[r²SCAN] ZnHf6N3 (P21/m): electrons per atom (filled shells, Zn 3d) = 9.9, band centre from the Fermi level (filled shells, Zn 3d) = -7.42 eV, electrons per atom (filled shells, Hf 5d) = 2.8, band centre from the Fermi level (filled shells, Hf 5d) = -2.64 eV, electrons per atom (filled shells, N 2p) = 4.1, band centre from the Fermi level (filled shells, N 2p) = -5.43 eV
[r²SCAN+rVV10] CaHBr (P4/nmm): electrons per atom (filled shells, H 1s) = 1.7, band centre from the valence band top (filled shells, H 1s) = -1.14 eV, electrons per atom (filled shells, Br 4p) = 5.7, band centre from the valence band top (filled shells, Br 4p) = -1.84 eV
[r²SCAN] CuInS2 (Pna21, #33): elastic constant (C11) = 111 GPa, elastic constant (C12) = 58.7 GPa, elastic constant (C13) = 45.5 GPa, elastic constant (C22) = 108 GPa, elastic constant (C23) = 47.3 GPa, elastic constant (C33) = 135 GPa
[r²SCAN+rVV10] Br2Pd (C2/c, #15): volume = 27 Å³ per atom [measured: volume 27.39 Å³/atom (diffraction)]
[r²SCAN] La2ScRh4Ga3 (P-4m2): resistivity times mean free path along worst axis = 19.5 ×10⁻¹⁶ Ω m²
[r²SCAN] In3Sr2Zn (Pmm2, #25): states at the Fermi level = 0.38 per eV per atom
[r²SCAN] AlNi7P2Sb2 (I4/mmm, #139): field gradient Vzz (Al) = -0.22 ×10²¹ V/m², field gradient's asymmetry (Al) = 0.00, quadrupole coupling size (Al) = 0.791 MHz, highest NQR line (Al) = 0.237 MHz, field gradient Vzz (Sb) = 5.03 ×10²¹ V/m², field gradient's asymmetry (Sb) = 0.00
[r²SCAN] CdO24P6Sn4 (R-3, #148): energy above hull = 0.0 meV/atom, cohesive energy = 5.11 eV/atom, density = 4.15 g/cm³, formation energy with spin-orbit coupling = -2.180 eV/atom